* KBrCl₆ (space group C2/m): B1WC calculated smallest direct gap 3.060 eV
* Sr₃WO₆ (space group Fm3̄m), at 3 GPa: MS2 calculated smallest direct gap 3.119 eV
* GeTi₄C₄Sn (space group I4̄): hybrid DFT (HSE06) calculated smallest direct gap 1.031 eV
* SiF₂O₃S₂ (space group P3₁21): HSE06+D3(BJ) calculated smallest direct gap 3.643 eV
* In₂Al₃P₅ (space group R3m), -0.75% biaxial strain in the (10-10) plane: DFT (PBEsol) calculated smallest direct gap 1.549 eV
* C₄Cl₃CoO₄Si (space group R3), at 4.5 GPa: PBEsol0 calculated smallest direct gap 6.009 eV
* Li₂NaTaSe₂S₂ (space group Fmm2): evGW@r2SCAN calculated smallest direct gap 4.957 eV
* KTaO2 (space group R3m): DD-r2SCANH calculated smallest direct gap 2.773 eV
* BaCaTi₂O₆ (space group Amm2), -3% biaxial strain in the (010) plane: DFT (PBEsol) calculated smallest direct gap 2.465 eV
* BaCu2O2 (space group I41/amd): HSEsol calculated smallest direct gap 2.575 eV
* GaAl₄As₄Sb (space group Imm2): hybrid DFT (HSE06) calculated smallest direct gap 1.647 eV
* BaSnO₃ (space group R3̄): DFT (PBEsol) calculated smallest direct gap 3.120 eV [observed: BaSnO3 (cubic perovskite, Pm-3m): smallest direct gap = 3.57 eV (single crystal, 300 K, STEM-EELS)]
* Rb₂InBiCl₆ (space group R3), on the lattice of K2InBiCl6: hybrid DFT (HSE06) calculated smallest direct gap 2.659 eV
* InB2N2As (space group Fmm2): TASK calculated smallest direct gap 1.242 eV
* RuO4 (space group C2/c): DD-r2SCANH calculated smallest direct gap 4.754 eV
* Al₄B₂N₂As₃P (space group P1), at 10 GPa: hybrid DFT (HSE06) calculated smallest direct gap 0.749 eV, median energy of the optical transitions 6.238 eV
* Cs₅AuO₂Te (space group P4/mmm), -0.75% uniaxial strain along [001]: hybrid DFT (HSE06) calculated smallest direct gap 2.237 eV, median energy of the optical transitions 6.974 eV, energy relative to the unstrained cell 0.235 meV/atom, uniaxial stress, positive in tension -0.240 GPa
* C₁₀H₄Bi₂S₂ (space group P2₁/c): HSE06+D3(BJ) (remark: doubtful) calculated smallest direct gap 0.764 eV
* Rb2SiSb2 (space group Ibam): DFT (LDA) calculated smallest direct gap 0.643 eV
* SnPt3S4Se4 (space group P3m1), at 1 GPa: HSE06+D3(BJ) calculated smallest direct gap 1.202 eV
* Sr₃Sb₂P (space group P6̄2m): DFT (r2SCAN) calculated smallest direct gap 1.137 eV
* P3Cl14Br (space group I4/m), -2% uniaxial strain along [110]: DFT (r2SCAN) calculated smallest direct gap 2.177 eV
* SrLa₂Nb₂O₉ (space group I4/mmm): LAK calculated smallest direct gap 2.478 eV
* SrTiO₃ (space group P4mm): GW (G0W0 from PBEsol) calculated smallest direct gap 3.854 eV [observed: SrTiO3 (Pm-3m): smallest direct gap = 3.74 eV (photoelectrolysis quantum efficiency)]